Simulation summary

crystal & symmetry & case & method & remark & result & measured \\
\hline
MnMoO$_{4}$ (manganese(II) molybdate) & P-42$_{1}$m & - & r2SCAN+U & - & maximum atomic magnetic moment μ$_{max}$ 3.54 Bohr magnetons; μ_0M_s 0.89 T; abs(P(E$_{F}$)) 100 %; E(lowest non-FM order) − E(FM) 21 meV per magnetic atom & - \\
Ni$_{2}$In$_{2}$O$_{5}$ & P-3 & - & r2SCAN+U & - & total magnetic moment per atom 0.00 μB/atom & - \\
LuCuO3 & Pnma & - & r2SCAN+U & - & total magnetic moment per atom 0.00 μB/atom & - \\
SrMg4O5 & Pmmn & - & r²SCAN & - & ΔE$_{f}$ -2.90 eV/atom & - \\
Cu2BeO4 & Pnma & - & r²SCAN & - & maximum atomic magnetic moment μ$_{max}$ 0.98 Bohr magnetons; μ_0M_s 0.00 T; E(lowest non-FM order) − E(FM) -66 meV per magnetic atom & - \\
Sr$_{3}$LaScAs$_{4}$ & Pnma & - & r²SCAN & - & total magnetic moment per atom 0.00 μB/atom & - \\
Ba$_{2}$SrAl$_{2}$N$_{4}$ & Fmmm & - & r²SCAN & - & density 5.05 g/cm3; energy relative to the most stable decomposition products 187 meV/atom; cohesive energy 4.54 eV/atom & - \\
CoMoN$_{2}$ & P6$_{3}$/mmc & - & GGA-PBEsol & - & average volume per atom 8.8 Å3/atom & - \\
Be$_{2}$CO$_{4}$ & I-42d & - & r²SCAN & - & average volume per atom 6.9 Å3/atom & - \\
guanajuatite (dibismuth triselenide) & - & - & r2SCAN+D4 & - & shear modulus 12 GPa; Young's modulus E 31 GPa & Bi2Se3 (R-3m): Young's modulus = 70 GPa (film, on c-plane sapphire, approximate, Berkovich nanoindentation) \\
Cu$_{6}$ZnSn & P2$_{1}$/m & - & r²SCAN & - & ΔE$_{f}$ -0.01 eV/atom & - \\
CuCrTiO$_{4}$ & C2/m & - & r2SCAN+U & the magnetic order is undecided & maximum atomic magnetic moment μ$_{max}$ 2.43 Bohr magnetons; μ_0M_s 0.39 T; E(lowest non-FM order) − E(FM) 0.0 meV per magnetic atom & - \\
Li3Co5Pt8 & P4/mmm & - & r²SCAN & - & ΔE$_{f}$ -0.29 eV/atom & - \\
Na$_{2}$TcPb & R3m & - & r²SCAN & - & ΔE$_{f}$ -0.13 eV/atom & - \\
Cu$_{11}$V$_{6}$O$_{26}$ & P-1 & - & r2SCAN+U & - & calculated E$_{g}$ 1.84 eV & Cu11V6O26 (P-1): band gap = 1.83 eV (film, spectroscopic ellipsometry) \\
Mo2O5 & C2/c & - & HSE & - & average volume per atom 15.0 Å3/atom & - \\
LiSrCuGeSe$_{4}$ & I-4 & - & r2SCAN+rVV10 & - & density 4.83 g/cm3; energy relative to the most stable decomposition products 26 meV/atom; cohesive energy 3.86 eV/atom & - \\
CuSiO & P1 & - & r²SCAN & - & average volume per atom 13.8 Å3/atom & - \\
Ti$_{2}$VCoZnSi & P4/nmm & - & r²SCAN & - & maximum atomic magnetic moment μ$_{max}$ 1.98 Bohr magnetons; μ_0M_s 0.13 T; abs(P(E$_{F}$)) 37 % & - \\
ordered ThHf$_{0.5}$Zr$_{1.5}$Se$_{3}$S$_{3}$ & P1 & - & HSE & - & calculated direct gap E$_{g}$^dir 2.08 eV; calculated E$_{gap}$ with SO coupling 1.99 eV & - \\
Pt$_{3}$P$_{2}$ & Cmcm & spin polarization neglected & r²SCAN & - & density 12.50 g/cm3; cohesive energy 5.20 eV/atom; N(E$_{F}$) 0.313 per eV per atom & - \\
CuAl$_{3}$Te$_{5}$ & P1 & - & BEEF-vdW & - & ΔE$_{f}$ -0.39 eV/atom & - \\
ZrMo$_{2}$O$_{8}$ (zirconium(IV) molybdate) & C2/m & - & derived from DFT (r2SCAN) & - & r²SCAN bandgap before the G₀W₀ correction 3.31 eV & - \\
Cr3Ga & Pm-3n & double counting: fixed, bands: pbesol, kelvin: 600 & PBEsol+DMFT at 600 K with a fixed double counting & - & percentage of magnetic-ion-derived states at the poorer edge of the DMFT gap E$_{g}$, reported as 0 if E$_{g}$ is zero or set by a wide band 0.00 % & - \\
Mo2Te3 & P-1 & - & r2SCAN+rVV10 & - & density 7.20 g/cm3; energy relative to the most stable decomposition products 32 meV/atom; cohesive energy 4.17 eV/atom; N(E$_{F}$) 0.45 per eV per atom & - \\
CoPb & P4/nmm & - & r²SCAN & the magnetic order is undecided & total magnetic moment per atom 0.89 μB/atom & - \\
YGaMoO$_{6}$ & P-31c & - & r²SCAN & - & ΔE$_{f}$ -2.57 eV/atom & - \\
NbSn & P63/mmc & - & r²SCAN & - & total magnetic moment per atom 0.00 μB/atom & - \\
YV$_{5}$Co$_{3}$ & I4/mmm & - & r²SCAN & - & density 6.76 g/cm3; energy relative to the most stable decomposition products 111 meV/atom; cohesive energy 4.67 eV/atom; N(E$_{F}$) 0.84 per eV per atom & - \\
Ti$_{2}$NiGe$_{2}$ & I-42d & - & r²SCAN & - & total magnetic moment per atom 0.00 μB/atom & - \\
Mn$_{2}$Zn$_{3}$Sb$_{4}$ & P3m1 & - & r2SCAN+rVV10 & - & density 6.40 g/cm3; energy relative to the most stable decomposition products 60 meV/atom; cohesive energy 2.65 eV/atom; N(E$_{F}$) 0.29 per eV per atom & - \\
Sr$_{3}$Y$_{2}$Sb$_{4}$ & R3c & - & r²SCAN & - & density 5.09 g/cm3; energy relative to the most stable decomposition products 80 meV/atom; cohesive energy 3.89 eV/atom & - \\